Calculated properties

* rhombohedral P4N3Cl11 (space group R3): HSE06 calculated width of the largest electronic gap close to EF 4.020 eV, calculated HOMO-LUMO gap 4.020 eV
* NiCdF6 (space group R-3), Ag substituting for Cd, 1 in 4: PBEsol calculated width of the largest electronic gap close to EF 0.592 eV, calculated HOMO-LUMO gap 0.000 eV
* trigonal silicon carbide (SiC) (space group P3m1): HSE06 calculated width of the largest electronic gap close to EF 2.634 eV, calculated HOMO-LUMO gap 2.634 eV [measured: SiC (phase not stated): band gap 2.3 eV (298 K, one of two polymorphs)]
* BaAl2O4 (space group P6322), Fe substituting for Al, 25% Fe: DD-r2SCANH calculated width of the largest electronic gap close to EF 6.882 eV, calculated HOMO-LUMO gap 6.882 eV, total spin magnetic moment of the cell 5 Bohr magnetons, largest atomic spin magnetic moment 4.220 Bohr magnetons [measured: BaAl2O4 (P63): optical gap 6.5 eV (roughly, at 10 K, by ultraviolet excitation spectroscopy, on a powder)]
* chalcopyrite zinc tin phosphide (space group I-42d), Nb_Sn, 1 in 8: HSE06 (remark: doubtful) calculated width of the largest electronic gap close to EF 0.660 eV [measured: undoped ZnSnP2 (chalcopyrite, I-42d): band gap 1.45 eV]
* triclinic Cd3ZnS3Te (space group P1), In_Cd (site 2 of 6), 1 in 12: PBEsol calculated width of the largest electronic gap close to EF 0.568 eV, calculated HOMO-LUMO gap 0.000 eV
* MgZn7S7Te (space group P1): r2SCAN calculated width of the largest electronic gap close to EF 1.613 eV, calculated HOMO-LUMO gap 1.613 eV
* rhombohedral Rb4CdCl6 (space group R-3c): HSE06 calculated width of the largest electronic gap close to EF 5.341 eV, calculated HOMO-LUMO gap 5.341 eV
* kesterite CZGS, B_Ge, 1 in 4: PBEsol (remark: doubtful: the moment doesn't fit the electron count, so bands are partly filled on this k-mesh) calculated width of the largest electronic gap close to EF 0.880 eV, calculated HOMO-LUMO gap 0.000 eV [measured: undoped Cu2ZnGeS4 (I-4): band gap 2.25 eV (single crystal, spectroscopic ellipsometry at room temperature)]
* zincite (zinc(II) oxide): HSEsol calculated width of the largest electronic gap close to EF 2.424 eV, calculated HOMO-LUMO gap 2.424 eV [measured: band gap 3.3 eV (adamantine, 300 K)]
* monoclinic BeCdZn2S4 (space group Cm): r2SCAN+D4 calculated width of the largest electronic gap close to EF 2.568 eV, calculated HOMO-LUMO gap 2.568 eV
* trigonal Cd2SeTe (space group P3m1), Bi_Cd (next to 1 Se and 3 Te), 1 in 16: HSE06 calculated width of the largest electronic gap close to EF 1.092 eV, calculated HOMO-LUMO gap 0.000 eV